We ran SevenNet-0+D3(BJ) (machine-learned potential) on Mg$_3$Cd$_2$ZnSe$_6$ (space group P1, #1) (P1 order with 50% unlike pairs) and found that its mean atomic volume is 26.3 Å³/atom. When FeCoPtNi (space group Pmm2, #25) (-0.8% uniaxial strain along [010]) is calculated with GGA-PBEsol, the net spin moment is 1.36 μ_B/atom. In experiments on unstrained FeCoPtNi (alloy, Fm-3m), the saturation moment per atom is 1.452 μB (50 K, isothermal magnetization). We ran GGA-PBEsol on Na$_2$LuAgI$_6$ (space group Fm-3m, #225) and found that its electron effective mass is 0.33 m0. When AlAsO4 (space group I-4) (-0.8% biaxial strain in the (001) plane) is calculated with MACE-MPA-0+D3(BJ) (machine-learned potential), the mean atomic volume is 16.5 Å³/atom. In the lab, unstrained AlAsO4 (P3121) shows a volume of 13.63 Å³/atom (293 K, diffraction). When GaPO$_4$ (space group Pnma, #62) is calculated with DFT-LDA (remark: doubtful: it includes the strain energy of another functional's geometry), the E$_{form}$ is -2.36 eV/atom. In experiments on GaPO4 (trigonal, P3121), the formation enthalpy is -1413 kJ/mol, or -2.441 eV/atom. We ran GGA-PBE on Sr2LaRuO6 (space group R-3) (-3% biaxial strain in the (11-20) plane) and found that its maximum local spin moment is 1.523 Bohr magnetons, its strain energy per atom is 17.45 meV atom⁻¹ and its avg. in-plane stress (+ = tension) is -6.333 GPa. When wurtzite AlAs (space group P63mc) (+3.6% biaxial strain in the (10-10) plane, other dimensions held) is calculated with GW (G0W0 from PBE), the theoretical bandgap energy is 1.87 eV. As measured, unstrained AlAs (cubic, F-43m) has a band gap of 2.16 eV (indirect). When MnCoC$_2$O$_6$ (space group R-3, #148) (-2.25% biaxial strain in the (0001) plane) is calculated with PET-OMat-S (machine-learned potential), the mean atomic volume is 10.0 Å³/atom. When Pt is calculated with GGA-PBEsol, the bulk modulus B$_0$ is 292 GPa. Experimentally, it has a bulk modulus of 278 GPa. When Re3VS5Se3 (space group P3m1) is calculated with GGA-PBE (remark: doubtful: it includes the strain energy of another functional's geometry), the E$_{form}$ is -0.36 eV/atom. When WSe$_3$ (space group P4/ncc, #130) (-1.5% biaxial strain in the (001) plane) is calculated with r2SCAN+D3(BJ), the strain along the (001) plane normal is 1.691 %. When Co3PdSi4 (space group R3) (at 4 GPa) is calculated with GGA-PBEsol, the ΔV/V is -1.702 %. We ran PBE+D3(BJ) on W$_2$MoS$_3$Se$_3$ (space group Cm, #8) (+0.75% biaxial strain in the (001) plane) and found that its lattice constant a is 16.84 Å, its cell length b is 3.241 Å, its unit-cell edge length c is 6.478 Å, its density is 7.808 g/cc, its mean distance to the closest neighbouring atom is 2.451 Å and its shortest S–X distance (X in the first shell) is 2.408 Å. We ran GGA-PBE on PdS$_2$ (space group Pa-3, #205) (on the lattice of PdSe2) and found that its mean density of states in a window of roughly ±0.4 eV centred on E$_F$ is 0.627 states/eV per atom. We ran GGA-PBEsol on B1 AgCl (started as rocksalt) and found that its mean atomic volume is 20.2 Å³/atom. In experiments on it, the volume is 21.33 Å³/atom (diffraction). We ran PBE+D3(BJ) on a sheet of AlBAs2 (on the lattice of AlBP2) and found that its ionization energy is 4.81 eV. When BaHg$_2$As$_2$ (space group I4/mmm, #139) (+1.2% uniaxial strain along [110]) is calculated with GGA-PBEsol, the mean atomic volume is 25.6 Å³/atom. When AuCu2 (space group P-3m1) is calculated with rev-vdW-DF2, the mean density of states in a window of roughly ±0.2 eV centred on E$_F$ is 0.298 states/eV per atom and the mean Fermi speed is 10.57 10⁵ m/s. We ran LAK on TiWAlC (space group P-6m2, #187) (at 8 GPa) and found that its theoretical bandgap energy is 0.00 eV. We ran PBE0 on hexagonal GeSb$_4$Te$_7$ (remark: doubtful: the step to a band edge, which was taken from another method's bands, may not hold here) and found that its theoretical bandgap energy is 0.82 eV. Experimentally, GeSb4Te7 (amorphous) has an optical gap of 0.5 eV (film, optical transmission). We ran rVV10 on beta-MgCl$_2$ (+1% biaxial strain in the (0001) plane) and found that its lowest zone-centre optic mode frequency (negative when imaginary) is 153.0 cm-1. When NaLi$_2$CuTiSe$_4$ (space group P-42m, #111) (at 4 GPa) is calculated with HSE, the theoretical direct gap E$_g$,dir is 3.002 eV. We ran SevenNet-0 (machine-learned potential) on CrLaO3 (space group No. 221) (remark: not the ground state) and found that its mean atomic volume is 12.1 Å³/atom. In the lab, it shows a volume of 11.86 Å³/atom (diffraction). We ran PBE+D3(BJ) on Hf$_2$S$_3$Se (space group P3m1, #156) (+1.5% biaxial strain in the (0001) plane) and found that its theoretical bandgap energy is 0.71 eV. We ran rev-vdW-DF2 on L10 AuCu (space group P4/mmm, #123) (+1% biaxial strain in the (001) plane) (remark: doubtful) and found that its mean Fermi speed is 9.249 10⁵ m/s and its strain energy per atom is 1.575 meV atom⁻¹. We ran PET-MAD-S 1.6 (machine-learned potential) on GeC (space group Fm-3m, #225) (on the lattice of SiC) and found that its G$_H$ is 294.6 GPa, its Hill-averaged Young's modulus is 723.5 GPa, its elastic stiffness coefficient c$_{11}$ is 787.1 GPa, its elastic stiffness coefficient c$_{12}$ is 271.1 GPa and its elastic stiffness coefficient c$_{44}$ is 321.8 GPa. When AlB5P6 (space group Amm2) is calculated with optB88-vdW, the E$_{form}$ is 0.08 eV/atom. We ran GGA-PBEsol on BaLiAgGeSe4 (space group I-4) (+1% uniaxial strain along [001]) (remark: doubtful) and found that its static dielectric constant is 11.2. We ran MACE-MPA-0 (machine-learned potential) on LiNbO3-type ZnSnO3 (space group R3c) and found that its E$_{form}$ is -1.68 eV/atom. When GeSi3 (space group P-4m2) is calculated with PET-OMAD-S (machine-learned potential) (remark: without LO-TO splitting), the highest optical phonon frequency at Γ is 483 cm-1. In the lab, Si0.75Ge0.25 (diamond-type random alloy, Fd-3m) shows a highest zone-centre phonon of 502 cm⁻¹ (film, 300 K, Raman scattering). We ran GGA-PBE on VTi$_3$Si$_4$ (space group Pm, #6) and found that its density is 4.399 g/cc, its mean distance to the closest neighbouring atom is 2.468 Å, its lattice constant a is 4.959 Å, its cell length b is 3.639 Å, its unit-cell edge length c is 6.420 Å and its lattice angle β of the conventional cell is 90.67 deg. When 2H-WSe$_2$ (+2% biaxial strain in the (0001) plane) is calculated with PBE+D3(BJ) (remark: without LO-TO splitting), the highest optical phonon frequency at Γ is 300 cm-1. When unstrained WSe2 (P63/mmc) is measured, the highest zone-centre phonon is 310 cm⁻¹ (resonant Raman scattering).